Simulation summary

Crystal & Space group & System & Functional & Remark & Calculated energy band gap [eV] & measured \\
\hline
Ti2CN & P4/mmm & (110) surface, 8.6 Å film & GGA-PBEsol & - & 0.00 & - \\
monoclinic HfO2 & P2_1/c & - & GGA-PBE & - & 4.11 & band gap 5.9 eV \\
TiVCo2Si2 & P21/m & (010) surface, 3.6 Å film & WC & - & 0.00 & - \\
ordered Mg0.25Cd0.5Zn0.25Se & I-4 & - & r2SCAN+D3(BJ) & - & 1.79 & - \\
CsKClI & P4/mmm & - & HSE03 & - & 4.81 & - \\
MnCo3 & P4/mmm & - & r2SCAN meta-GGA & - & 0.00 & - \\
ZnGaAlO4 & Imma & - & HSE06@PBE & - & 5.03 & - \\
TiNbO4 & - & thin film exposing the (010) face, about 10 Å thick ({110} on the underlying tetragonal axes), with Se for the outermost O & PW91 & - & 0.00 & - \\
HfSnTe3S & Pm & - & r2SCAN+D3(BJ) & - & 0.00 & - \\
ordered W0.5Mo0.5Ge0.5Si1.5(010) surface & Amm2 & 4.6 Å film & WC & - & 0.00 & - \\
Mn2CoNi & P4/mmm & (110) surface, 8.1 Å film & BLYP & - & 0.00 & - \\
ordered InTe0.5Se0.5 & R3m & - & PBEsol+D3(BJ) & - & 0.21 & - \\
CdSiSeTe2 & R3m & sheet, 2 layers & DFT-LDA & - & 0.00 & - \\
tetragonal SrHfO3 & I4/mcm & (100) surface, 5.7 Å film & GGA-PBEsol & doubtful & 3.66 & bulk SrHfO3 (cubic perovskite, Pm-3m): band gap 6.1 eV \\
AlN & F-43m & (110) surface, 6.2 Å film & HSE06@PBE & - & 3.77 & bulk AlN (zincblende, F-43m): band gap 5.4 eV (0 K) \\
SnGe3SeSTe2 & Pm & - & HSE06 hybrid DFT & - & 1.03 & - \\
Li2AlGa2As(11-20) surface & P3m1 & 4.3 Å film & GGA-PBEsol & doubtful: the gap is so narrow that the bands may be crossed or inverted & 0.07 & - \\
Al4PBi2Sb & I-42m & - & GGA-PBE & - & 0.65 & - \\
Zr3WCoRuSi3 & Pm & - & GGA-PBEsol & - & 0.00 & - \\
ordered Ta0.5Nb0.5Te2Se2 & P2 & - & GGA-PBEsol & - & 0.00 & - \\
LaSi2NbO8(100) surface & I-4m2 & 6.9 Å film & GGA-PBE & - & 2.47 & - \\
β-Si3N4(0001) surface & - & 7.3 Å film & HSE03 & - & 2.98 & bulk Si3N4 (amorphous): band gap 5.0 eV (298 K) \\
Li3AlGa2S6 & C2 & - & HSE06@PBE & - & 2.59 & - \\
rock-salt CsH & Fm-3m & - & HSE06@PBE & - & 3.17 & band gap 4.4 eV (at zero pressure) \\
pyrite-type AuSb2(001) surface & - & 6.8 Å film & GGA-PBE & - & 0.00 & bulk AuSb2 (Pa-3): band gap 0 eV (a metal, no gap) \\
ordered W0.5Mo0.5Se1.5Te0.5 & P2/m & two-dimensional crystal, 2 layers & HSE06@PBE & - & 1.60 & - \\
Bi2Sb4Se6Te3 & C2/m & two-dimensional crystal, 1 layer & r2SCAN+D4 & - & 1.04 & - \\
CsRbSe3 & Cmc2_1 & - & HSE06@PBE & - & 1.32 & - \\
TiMo(100) surface & Cmmm & 11.1 Å film & GGA-PBE & - & 0.00 & - \\
NbRuO4 & P2_1/c & - & GGA-PBE & - & 0.00 & - \\
GeC2O6 & C222 & - & revPBE & - & 4.45 & - \\
alpha-Bi2Se3 & - & two-dimensional crystal, 2 layers & HSE06@PBE & - & 1.00 & Bi2Se3 (tetradymite-type layered, R-3m): optical gap 0.82 eV (few layers, film, 2 layers, optical absorption) \\